First-principles data

Co₃LaNi₂ (space group P6/mmm)
functional: DFT (r2SCAN)
volume: 14.3 Å³/atom

Ba₄Cu₅Nd₂O₁₄Ta (space group Pmm2)
functional: DFT (r2SCAN)
volume: 14.3 Å³/atom

N₄₈UW₂₃ (space group C222)
functional: r²SCANh
volume: 20.8 Å³/atom

Pd2Cu8AgAu13 (space group Cmmm)
functional: DFT (r2SCAN)
volume: 15.3 Å³/atom

KTe₂Ti (space group R3̄m)
functional: r²SCAN+rVV10
volume: 29.7 Å³/atom

Ni₆O₉Sc₂ (space group P3̄1m)
functional: r²SCAN+U
volume: 10.0 Å³/atom

BaP₂Zr (space group I4/mcm)
functional: DFT (r2SCAN)
volume: 27.4 Å³/atom

LiAlTe₂ (lithium aluminum telluride) (space group R3)
functional: r²SCAN+rVV10
volume: 35.2 Å³/atom

As₆BeSi₃Zn₂ (space group Fdd2)
functional: DFT (r2SCAN)
volume: 20.6 Å³/atom

Ag₂₄BeF₄₈Sr₇ (space group P1)
functional: DFT (r2SCAN)
volume: 15.0 Å³/atom

AuMg₂Pt₇ (space group P4/mmm)
functional: DFT (r2SCAN)
volume: 15.4 Å³/atom

Ge₂PtRb₂ (space group P1̄)
functional: r²SCAN+rVV10
volume: 29.0 Å³/atom

CoCs₂O₁₂Te₃ (space group R3̄m)
functional: r²SCAN+U
volume: 14.1 Å³/atom

olivine-type CaGaO₄Y (space group Pnma)
functional: DFT (r2SCAN)
volume: 14.1 Å³/atom

ordered Ba₀.₆₂₅Sr₀.₃₇₅CaSi (space group Pm)
functional: r²SCAN+rVV10
volume: 31.7 Å³/atom

FeB (iron monoboride) (space group Pccn)
functional: DFT (r2SCAN)
volume: 8.3 Å³/atom
expt.: FeB (Pnma): volume 8.23 Å³/atom (300 K, diffraction)